r²SCAN0 gives NaYbS2 [R-3m] an Yb spin magnetic moment m_s of 0.99 Bohr magnetons.

vdW-DF-cx predicts that O7 Ti2 Yb2 [Fd-3m] has an Yb spin magnetic moment m_s of 0.77 Bohr magnetons. When O7 Ti2 Yb2 (Fd-3m) is measured, the ordered moment is 0.95 μB (for Yb, at 0.06 K, by neutron diffraction, on a powder).